Computed values

| compound | space group | system | method | remark | result | observed |
|---|---|---|---|---|---|---|
| B-niobium(V) oxide | - | +2% uniaxial strain along [010] | PBE | - | calculated band gap 2.56 eV | Nb2O5 (phase not stated): band gap = 3.4 eV (n-type) |
| Pb2ZrTiO6 | P4/mmm | at 5 GPa, started as Cmmm | MACE-MPA-0 (machine-learned potential) | - | volume 13.3 Å^3/atom | - |
| calomel (mercury(I) chloride) | - | +2% biaxial strain in the (100) plane, other dimensions held | rev-vdW-DF2 | - | electron band mass 0.75 m₀ | - |
| beta-Zr2N2S | - | +1.5% uniaxial strain along [1-100] | HSE06@PBE | - | calculated band gap 1.65 eV | Zr2N2S (P63/mmc): optical gap = 2.9 eV (film, nanostructure, 99 nm, ellipsometry) |
| orthorhombic RuNiAl2 | Pmn21, No. 31 | - | PBEsol | - | density of electronic states g(E) within roughly 0.2 eV on either side of the Fermi level 0.599 states/eV per atom | - |
| orthorhombic ordered Ga0.2Al0.8P | Imm2, No. 44 | +0.5% uniaxial strain along [010] | PBE | doubtful | electron band mass 0.34 m₀ | - |
| Si2CO6 | C222 | at 7.5 GPa | PBEsol | doubtful | hole effective mass (harmonic mean over directions) 2.215 m₀ | - |
| Ga4TeSe3 | P3m1 | - | PBE+D3(BJ) | - | hole effective mass (harmonic mean over directions) 0.150 m₀ | - |
| tetragonal ScCd2 | I41/amd, No. 141 | - | PET-OMat-S (machine-learned potential) | - | compression modulus 58 GPa | - |
| Sb2SeTe2 | - | 2D sheet | PBE | doubtful | ionization potential 5.54 eV | - |
| tetragonal TiTaN2 | P4/mmm, No. 123 | +2% biaxial strain in the (001) plane | AM05 | - | volume 10.2 Å^3/atom | - |
| trigonal PdAu2InSn | P3m1, No. 156 | - | LDA (VWN) | - | density of electronic states g(E) within roughly 0.2 eV on either side of the Fermi level 0.327 states/eV per atom | - |